Simulation summary

Task: estimate the MACE-MPA-0+D3(BJ) (machine-learned potential) result for Hf3TiO8 [C222, #21] ((001) plane strained biaxially by -1%).
Answer: atomic volume 13.3 Å3/atom

Q: What does DFT (PBE) give for B1 InP?
A: The atomic volume is 21.2 Å3/atom.
Experimentally, InP (F-43m) has a volume of 25.27 Å³/atom (diffraction).

Q: What does r2SCAN meta-GGA give for V12AlSn3 [Pmmm] (at 5 GPa)?
A: The atomic volume is 14.3 Å3/atom.

Q: What does PET-MAD-S 1.6+D3(BJ) (machine-learned potential) give for AlBNP [P-6m2, #187]?
A: The atomic volume is 14.3 Å3/atom.